First-principles data

| compound | space group | case | method | remark | result | experiment |
|---|---|---|---|---|---|---|
| RuCo2Ni2 | C2/m | - | GGA-PBEsol | - | shortest nearest-neighbor distance 2.438 angstrom | - |
| Hg2Zn2STe3 | Cm | (010) surface, 10.8 Å film | HSE06 | - | computed energy gap 1.7 eV | - |
| V₅Ru₆Si (vanadium ruthenium silicide) | Cmmm | - | r²SCAN | - | V/N 13 Å3/atom | - |
| Nb₅Fe intermetallic | P4/mmm | - | PET-OMat-S (machine-learned potential) | - | V/N 17 Å3/atom | - |
| SrAgBiSe₃ (strontium silver bismuth selenide) | P2₁/m | - | r²SCAN | - | hole effective mass (harmonic mean over directions) 1.233 m_e | - |
| In₂SeS(110) surface | Pmn2₁ | 7.6 Å film | HSE06 | - | electron affinity χ 4.6 eV | - |
| BaOsCoO₆ (barium osmium cobalt oxide) | P312 | neutral interstitial barium, 27-atom cell | GGA-PBEsol | doubtful: the moment doesn't fit the electron count, so bands are partly filled on this k-mesh | net μ_spin per cell 0.852 μ_B; highest spin moment of any atom 0.178 μ_B | - |
| Hf2AlGe4 | P-4m2 | - | HISS | - | density of states within about 0.4 eV of the Fermi energy 0.223 states/eV per atom; Hill shear modulus 64.19 GPa; polycrystalline Young's modulus (Hill) 162.1 GPa; second-order elastic constant C11 183.9 GPa; second-order elastic constant C12 106.1 GPa; second-order elastic constant C13 79.36 GPa | - |
| Y6As2PS3 | P-1 | - | HSE06 | - | density of states within about 0.4 eV of the Fermi energy 0.262 states/eV per atom | - |
| SrCaSn intermetallic | F-43m | (110) face, 8.2 Å film | HSE06 | - | computed energy gap 0.4 eV | - |
| BaMnPtO₆ (barium manganese platinum oxide) | P312 | neutral interstitial oxygen, 27-atom cell | GGA-PBEsol | - | net μ_spin per cell 5 μ_B; highest spin moment of any atom 1.772 μ_B | - |
| Sr₄PbSe₅ (strontium lead selenide) | I4/m | (100) face, 4.9 Å film | HSE06 | - | computed energy gap 1.6 eV | - |
| Ir₂CoAl intermetallic | - | (11-20) slab, about 8 Å thick, with Zn for the outermost Al | GGA-PBEsol | - | density of states within about 0.2 eV of the Fermi energy 1.146 states/eV per atom; spin polarization around the Fermi energy -19.72 %; highest spin moment of any atom 1.504 μ_B | - |
| Mg2Cd4S4TeSe | Cm | - | MACE-MPA-0 (machine-learned potential) | - | bulk modulus K 46 GPa | - |
| D024 TiPt₃(0001) surface | P6₃/mmc | 15.7 Å film | GGA-PBEsol | - | work function Φ 5.3 eV | TiPt3 (Pm-3m): work function = 5.02 eV (single crystal, (111) face, ultraviolet photoelectron spectroscopy) |
| Ag3Te2 | P-421m | (001) surface, 10.2 Å film | r2SCAN+SOC | - | work function Φ 5.2 eV | - |
| GeSiC | P1 | - | r²SCAN | - | density of states within about 0.4 eV of the Fermi energy 0.137 states/eV per atom | - |
| ScAgSe₂ (scandium silver selenide) | P-42₁m | - | r²SCAN | - | lattice parameter a 6.585 angstrom; unit-cell edge length c 4.045 angstrom | - |
| WMo | - | (111) film, about 7 Å thick | GGA-PBEsol | - | lattice parameter a 4.445 angstrom; mean nearest-neighbour (NN) spacing 2.569 angstrom; vertical distance between the top and bottom atoms 5.839 angstrom | - |
| tetragonal InTe | I4/mcm | zinc-on-indium substitution (4-fold site), 1 in 16 | PET-OMat-S (machine-learned potential) | - | energy of substitution 0.3 eV | - |
| YMoN₃ (yttrium molybdenum nitride) | P2₁/m | (010) face, 5.4 Å film | LDA | - | electron affinity χ 3.2 eV | - |
| In₃Al₃As₄Sb₂ | Cm | neutral interstitial antimony, 36-atom cell, from the pure elements | GGA-PBEsol | doubtful | formation energy 2.6 eV | - |
| NiAgAl₃ intermetallic | P3m1 | neutral silver on the nickel site, 45-atom cell | v2-sregTM | - | density of states within about 0.4 eV of the Fermi energy 0.228 states/eV per atom | - |
| V2MoCr | Fm-3m | (110) surface, 12.6 Å film | MS0 | - | work function Φ 4.7 eV | - |
| CoGeTe | Pbca | (001) surface, 11.0 Å film | r2SCAN+rVV10 | - | E_surf 1.0 J/m² | - |
| IrO₂ (iridium oxide) | P4₂/mnm | lutetium-on-iridium substitution, 1 in 8 | r²SCAN | - | density of states within about 0.4 eV of the Fermi energy 0.500 states/eV per atom | - |
| La₂Pd₄Ge₃As | P4mm | neutral lanthanum vacancy (next to 4 As, 4 Ge and 8 Pd), 30-atom cell | r²SCAN | - | average outward displacement of the defect's nearest neighbors -0.007 angstrom; displacement d_max of the most displaced host atom 0.031 angstrom | - |
| CsK₂At₃(10-10) surface | P-3m1 | 9.0 Å film | r2SCAN+rVV10 | - | ionization energy 4.6 eV | - |
| SrHfO3 | Ima2 | - | HSE06 | - | theoretical density 7.002 g cm⁻³; mean nearest-neighbour (NN) spacing 2.162 angstrom; lattice parameter a 5.732 angstrom; lattice constant b 9.480 angstrom; unit-cell edge length c 5.484 angstrom; average nearest-neighbor distance around Sr (CN = 6) 2.479 angstrom | SrHfO3 (orthorhombic perovskite, Pnma): density = 7.6 g/cm³ |
| Zr₂TiVC₄ (zirconium titanium vanadium carbide) | R3m | chromium-on-vanadium substitution, 1 in 4 | HSE06 | doubtful: it includes the strain energy of another functional's geometry | energy of substitution 1.4 eV | - |
| Pd₂Si (palladium silicide) | Fm-3m | gallium-on-silicon substitution, 1 in 8 | r2SCAN+SOC | - | density of states within about 0.4 eV of the Fermi energy 0.414 states/eV per atom | - |
| NiBi2PtO6 | R3 | neutral O vacancy (3-fold site), 30-atom cell | PBEsol+DMFT | - | largest local d moment surviving at long times in the paramagnet 1.855 μ_B; max. d-shell μ_inst 1.903 μ_B | - |